Simulation summary

SnGe3O8 (space group Immm), Ga on Sn's site by the study of a defect (r2SCAN, against HSE06's band edges, with one trapped carrier's self-interaction removed) → ΔHf of the defect at EF = E_VBM + Eg/2 in its most favorable growth limit 0.42 eV
La3Ru2Sn3 (space group #63), (010) surface plane by r2SCAN meta-GGA → surface energy γ 0.6 J/m2
Au3GaAl2 (space group #11), (11-1) surface plane by r2SCAN meta-GGA → molecular NH3 adsorption energy (DFT, r2SCAN) -1.18 eV
alpha-BaZr(PO4)2 (space group #12) by HSE06 hybrid DFT → calculated VBM–CBM gap 6.2 eV
Cu2GeO3 (space group Cc), Lu on Ge's site by the study of a defect (r2SCAN, against HSE06's band edges, with one trapped carrier's self-interaction removed) → ΔHf of the defect at EF = E_VBM + Eg/2 in its most favorable growth limit 1.27 eV
trinickel boride (Ni3B) (space group #62) by r2SCAN meta-GGA → ρ 8.48 g/cm³, cohesive energy (E_coh) 5.28 eV atom⁻¹, total density of states (TDOS) at EF 0.65 per eV per atom [experiment: density 8.17 g/cm³ (298 K)]
MgSn2O5 (space group #63), (110) surface plane by r2SCAN meta-GGA → ionisation energy 7.0 eV
lanthanum arsenate (LaAsO4) (space group #88) by r2SCAN+rVV10 → E_f -2.7 eV atom⁻¹ [experiment: LaAsO4 (P21/c): formation enthalpy -1556.9 kJ/mol, or -2.6894 eV/atom (298 K)]
Sr3Pd3Sn (space group #63) by r2SCAN+rVV10 → E_f -0.7 eV atom⁻¹
orthorhombic perovskite zinc metagermanate by HSE06 hybrid DFT → calculated VBM–CBM gap 4.0 eV
Ga16Sn7ReO32 (space group #8) by r2SCAN meta-GGA → ρ 5.30 g/cm³, cohesive energy (E_coh) 4.71 eV atom⁻¹
zinc-blende calcium sulfide by r2SCANh → calculated minimum vertical gap between the valence and conduction bands 4.84 eV, ρ 1.93 g/cm³ [experiment: CaS (Fm-3m): smallest direct gap 5.34 eV; CaS (oldhamite, Fm-3m): density 2.602 g/cm³ (at STP)]
Ca2InN (space group #63), (041) surface plane by DFT-LDA → vacuum work function 3.2 eV
Sr8Y3Cu8GaNb4O32 (space group #44) by r2SCAN+U → calculated VBM–CBM gap 1.6 eV
Dy2Ir2Zn (space group Immm), (011) surface by r2SCAN meta-GGA → surface energy γ 1.5 J/m2
AgCuAl2Te4 (space group #82), (100) surface plane by r2SCAN meta-GGA → surface energy γ 0.6 J/m2
lithium lanthanum tungstate (LiLaW2O8) (space group #2), (100) surface plane by the study of adsorption in HSE06 (starting from r2SCAN's structures) → Ead of H using HSE06 0.52 eV
NbPt3 (space group I4/mmm) by r2SCAN meta-GGA → magnetic moment 0.0 μ_B/atom
PmTiNbO6 (space group #149) by HSE06 hybrid DFT → ρ 5.44 g/cm³, E_compound − E_competing phases 33 meV atom⁻¹
brannerite-type thorium titanate by HSE06 hybrid DFT → E_f -3.5 eV atom⁻¹ [experiment: formation enthalpy -3097 kJ/mol (298 K, oxide melt drop solution calorimetry)]
wolframite-type indium niobate by r2SCAN+rVV10 → cell volume per atom 12 Å³/atom [experiment: volume 11.96 Å³/atom (diffraction)]
YTc2 (space group #194) by r2SCAN+rVV10 → shear modulus G 8 GPa, modulus of elasticity in tension 24 GPa
CrVMoO7 (space group P-1), face: (0 1 0), u: Cr 3 by r2SCAN+U with 3 eV on Cr → oxygen evolution overpotential η 0.54 V, reaction Gibbs energy ΔG of the OH-to-O step 1.61 eV, free energy of adsorption ΔG_ads of OH 1.77 eV
Li5RhZn2 (space group Pbam) by r2SCAN meta-GGA → ρ 3.80 g/cm³, E_compound − E_competing phases 31 meV atom⁻¹, cohesive energy (E_coh) 2.22 eV atom⁻¹, total density of states (TDOS) at EF 0.29 per eV per atom
NaLaPdO3 (space group C2/m), neutral O vacancy by r2SCAN meta-GGA → change in net magnetic moment per vacancy 0.00 μ_B
EuYIn (space group #194) by PBEsol, harmonic → softest optical mode frequency at q = 0 in GGA-PBEsol (negative if unstable) 65 cm-1, highest Γ-point phonon frequency without LO-TO splitting (PBEsol) 156 cm-1, lowest cell-doubling zone-boundary phonon frequency from PBEsol (imaginary frequencies given as negative) -14 cm-1, most negative phonon frequency (PBEsol, 0 if no imaginary modes) -14 cm-1, highest phonon frequency calculated with PBEsol 160 cm-1
stannite-type CZTS by r2SCAN+rVV10 → magnetic moment 0.0 μ_B/atom
La4Sb2O (space group I4/mmm), (112) surface by r2SCAN meta-GGA (remark: on (112), next to La) → dissociation barrier of adsorbed NH3 (r2SCAN) 0.66 eV, final-state energy for NH3 dissociation onto adjacent sites (r2SCAN) -2.16 eV, ETS(NH3 dissociation, r²SCAN) -0.213 eV
NiPtF6 (space group #148), (01-12) surface plane by r2SCAN+rVV10 → ionisation energy 8.5 eV
Sb2Te2S (space group #166) by HSE06+D3 → E_f -0.2 eV atom⁻¹
CrMn6Ge6 (space group P6/mmm) by r2SCAN meta-GGA → compression modulus 133 GPa
inverse perovskite Ca3TlN by r2SCAN+rVV10 → ρ 4.79 g/cm³, E_compound − E_competing phases 25 meV atom⁻¹, cohesive energy (E_coh) 3.55 eV atom⁻¹, total density of states (TDOS) at EF 0.55 per eV per atom